| Crystal | Symmetry | Case | Method | Remark | Result | experiment |
|---|---|---|---|---|---|---|
| LaY₂In₃ | P4/mmm | - | vdW-DF3-opt1 | - | wavenumber of the lowest-lying optical phonon at the Brillouin zone centre (negative if imaginary) 67.42 cm⁻¹ | - |
| LiYS₂ | I4₁/amd | (001) biaxial strain, ε = +0.8% | SevenNet-l3i5 (machine-learned potential) | - | energy relative to the unstrained structure 1.292 meV atom⁻¹; mean biaxial stress (tension positive) 1.224 GPa | - |
| Hf₂CoN | Cmcm | -1.6% [010] uniaxial strain | DFT-r2SCAN | - | computed band gap Eg 0.00 eV | - |
| HfCuGe | P-6m2 | - | optB88-vdW | - | formation energy per atom -0.39 eV/atom | - |
| TaVS₅ | P-1 | - | DFT-PBEsol | - | wavenumber of the lowest-lying optical phonon at the Brillouin zone centre (negative if imaginary) 85.66 cm⁻¹ | - |
| Au₆LiAg | Cmmm | - | r2SCAN+D3(BJ)-ATM | - | cell volume per atom 16.8 Å³/atom | - |
| ordered Sc₀.₅In₀.₅N | P4mm | - | DFT-HSE06 | - | computed band gap Eg 1.45 eV | - |
| Sc5Co4Ni | P4/mmm | - | DFT (LDA) | - | net magnetic moment μ 0.00 Bohr magnetons per atom | - |
| BaAgBiS₃ | P2₁/m | - | SCAN+rVV10 | doubtful: it includes the strain energy of another functional's geometry | formation energy per atom -1.03 eV/atom | - |
| RbAgNa₂SeS | Imm2 | using the RbKNa₂SeS cell parameters | DFT-r2SCAN | doubtful | mean clamped-ion dielectric constant 4.995; mean long-wavelength refractive index 2.235 | - |
| ScHfN2 | P63/mmc | - | DFT-r2SCAN | - | ρ(300 K) 19.9 micro-ohm cm | - |
| ordered Cs₀.₅K₀.₅NbO₃ | R3m | - | AM05 | - | mean clamped-ion dielectric constant 5.013; mean long-wavelength refractive index 2.239; birefringence Δn (ne − no) -0.179 | - |
| germania | I4/m | - | PET-OMat-S (machine-learned potential) | - | cell volume per atom 11.9 Å³/atom | GeO2 (P42/mnm): volume = 9.22 Å³/atom (diffraction) |
| epsilon-titanium monoxide | - | (10-10) biaxial strain, ε = -2.4% | DFT (LDA) | - | computed band gap Eg 0.00 eV | - |
| diyttrium carbide electride | R-3m | (0001) biaxial strain, ε = -1.6% | DFT-r2SCAN | - | cell volume per atom 22.6 Å³/atom | unstrained Y2C (R-3m): volume = 22.71 Å³/atom (diffraction) |
| TiRu₂P₂ | I4/mmm | - | DFT-PBEsol | - | (ρλ)_ab 14.48 10⁻¹⁶ Ω m²; (ρλ)_c 9.255 10⁻¹⁶ Ω m²; Poisson's ratio (Voigt–Reuss–Hill average) 0.355; longitudinal sound speed in the polycrystalline material 6.596 km/s; transverse acoustic velocity vT in polycrystalline form 3.125 km/s; θD from elastic constants 435.1 K | - |
| hcp Au | P63/mmc | started as hcp | DFT-PBEsol | doubtful: two programs disagree under PBEsol | ρ(300 K) 2.9 micro-ohm cm | Au (Fm-3m): resistivity = 2.35 μΩ cm (DC) |
| NiPtCu₈ | P4/m | (001) biaxial strain, ε = +1.6% | DFT-PBEsol | - | energy relative to the unstrained structure 2.392 meV atom⁻¹; mean biaxial stress (tension positive) 1.980 GPa | - |
| Ca₂PdAgP₂ | P-6m2 | - | DFT-PBEsol | - | B0 79 GPa | - |
| ordered Mg₀.₇₅Hg₀.₂₅S | P-43m | P = 3 GPa | PBEsol+D3(BJ) | - | computed band gap Eg 2.05 eV | - |
| Hf8Ir2AgAu | I4/mmm | - | mBEEF | - | cell volume per atom 19.0 Å³/atom | - |
| ordered ZnBr₀.₅Cl₁.₅ | Fmm2 | - | rVV10 | - | cell volume per atom 25.4 Å³/atom | - |
| strontium aluminate | P2₁/m | - | SevenNet-0 (machine-learned potential) | - | B0 137 GPa | - |
| Mn₂FeAl | F-43m | - | DFT-PBEsol | doubtful | formation energy per atom -0.16 eV/atom | - |